Simulation summary

Within r²SCAN+rVV10, the orthorhombic mercury cadmium sulfide Hg2CdS3 (110) surface in Cmc21 (top layer Hg2S2, then HgCdS2, from the bulk band edges) is found to have an ionization potential of 5.3 eV.

the monoclinic calcium magnesium fluoride CaMg2F6 (110) surface in C2/m (top layer F, then F and Mg, from the bulk band edges) was studied in HSE06, where its ionization potential equals 10.3 eV.

the post-perovskite CaSnO3 (001) surface (top layer CaO, then O, from the bulk band edges) was studied in HSE06, where its ionization potential equals 6.2 eV. Experimentally, CaSnO3 (Pnma) has an ionisation energy of 8.207 eV (film, 17 nm, in situ UPS).

The (101) surface of Ba3Al2P4 in Pnma (ending in 2 Ba over Ba, from the bulk band edges) was studied in r²SCAN+rVV10, where its ionization potential equals 2.9 eV.